How well do first-principles methods describe pyrostilpnite Ag3SbS3?

Density
- calculated, r²SCAN: 5.78 g/cm³
- calculated, r2SCAN+rVV10: 5.99 g/cm³
- calculated, HSE: 5.56 g/cm³
- experiment: 5.94 g/cm³ (pyrostilpnite, specific gravity, small natural crystal aggregate)

Volume
- calculated, r²SCAN: 22.23 Å³/atom
- calculated, r2SCAN+rVV10: 21.39 Å³/atom
- calculated, HSE: 23.09 Å³/atom
- experiment: 21.49 Å³/atom (diffraction)